{"compound": "monoclinic Cu8AgB8C31N32", "space_group": "Cm, no. 8", "method": "r2SCAN", "remark": "the magnetic order is undecided", "site magnetic moment (max.) [μ_B]": 1.00, "saturation magnetization [T]": 0.01, "energy change from FM to the most stable non-FM ordering [meV per magnetic atom]": 0.0}
{"compound": "alpha-Bi2O5Se", "space_group": "Aem2, no. 39", "method": "HSE06", "calculated direct band gap [eV]": 4.23, "calculated E_g^SOC [eV]": 3.72}
{"compound": "rhombohedral VBi15Ba24O64", "space_group": "R3m, no. 160", "method": "r2SCAN", "density [g cm⁻³]": 6.51, "E_compound − E_competing phases [meV/atom]": 95, "cohesive energy E_c [eV per atom]": 4.58}
{"compound": "(210) A15 Nb3Te surface", "method": "LDA", "γ_surf [J/m2]": 2.2}
{"compound": "Ga2TeS2", "space_group": "Cc", "method": "the study of doping limits (r²SCAN+rVV10, against HSE06's band edges)", "n-type pinning energy below the CBM [eV]": 0.25}
{"compound": "monoclinic thallium(III) selenide (Tl2Se3)", "space_group": "C2/c, no. 15", "method": "r2SCAN", "ΔE_f [eV per atom]": -0.3}
{"compound": "Li12PtPa3Se16", "space_group": "C2", "method": "HSE06", "calculated band-gap energy [eV]": 1.0}
{"compound": "hexagonal NiCa2C", "space_group": "P-6m2, no. 187", "method": "r2SCAN", "density [g cm⁻³]": 3.49, "cohesive energy E_c [eV per atom]": 4.05, "N(E_F) [per eV per atom]": 0.514}
{"compound": "(0001) rhombohedral Zn2Y2Te surface", "space_group": "R-3m, no. 166", "method": "r2SCAN", "γ_surf [J/m2]": 0.9}
{"compound": "BaBe(PO4)F", "space_group": "Cc", "method": "G0W0@r²SCAN, before the exciton", "one-shot GW bandgap before subtracting the exciton binding energy [eV]": 9.67}
{"compound": "RuIr4", "space_group": "I4/m", "method": "r2SCAN", "average volume per atom [Å³ per atom]": 14}
{"compound": "(112) orthorhombic ZnCu2SiTe2S2 surface", "space_group": "Fmm2, no. 42", "method": "r²SCAN+rVV10", "γ_surf [J/m2]": 0.5}
{"compound": "orthorhombic Ru2ThB2", "space_group": "Fddd, no. 70", "method": "r2SCAN", "bulk modulus B_0 [GPa]": 202}
{"compound": "tetragonal ordered Cd0.8Zn0.2S", "space_group": "I-4, no. 82", "method": "HSE06", "calculated direct band gap [eV]": 2.27, "calculated E_g^SOC [eV]": 2.24, "density [g cm⁻³]": 4.62, "E_compound − E_competing phases [meV/atom]": 7}
{"compound": "As2O5", "space_group": "P212121", "method": "HSE06", "calculated direct band gap [eV]": 3.77, "calculated E_g^SOC [eV]": 3.77}
{"compound": "monoclinic Ga2Se5", "space_group": "C2, no. 5", "method": "r²SCAN+rVV10", "magnetization M [μB/atom]": 0.0}
{"compound": "ZnAs", "space_group": "Pbca", "method": "HSE06", "calculated direct band gap [eV]": 1.39, "calculated E_g^SOC [eV]": 0.89, "experiment": "band gap 0.9 eV (diffuse reflectance)"}
{"compound": "orthorhombic lutetium(III) sulfide (Lu2S3)", "space_group": "Fddd, no. 70", "system": "(100) surface", "method": "r2SCAN", "γ_surf [J/m2]": 0.6}
{"compound": "(001) orthorhombic Dy2AsSe surface", "space_group": "Pmmn, no. 59", "method": "r²SCAN+rVV10", "vacuum work function [eV]": 2.7}
{"compound": "orthorhombic ZnLa2O4", "space_group": "Pnma, no. 62", "method": "DD-r²SCANH with spin-orbit coupling", "calculated band-gap energy [eV]": 5.3}
{"compound": "monoclinic VMgSi2O6", "space_group": "C2/c, no. 15", "method": "r2SCAN", "bulk modulus B_0 [GPa]": 130}
{"compound": "monoclinic SnLiF5", "space_group": "C2/c, no. 15", "method": "r2SCAN", "shear modulus [GPa]": 11, "E-modulus [GPa]": 28}
{"compound": "trigonal Cu2PbSiS4", "space_group": "P3_221, no. 154", "method": "HSE06", "calculated band-gap energy [eV]": 2.3, "experiment": "Cu2PbSiS4 (α, trigonal): band gap 1.69 eV"}
{"compound": "(001) triclinic Mg3Al4Hf(HPO4)4(PO4)4·8H2O surface", "space_group": "P1, no. 1", "method": "r2SCAN", "remark": "perhaps lowered by a distortion", "γ_surf [J/m2]": 0.5}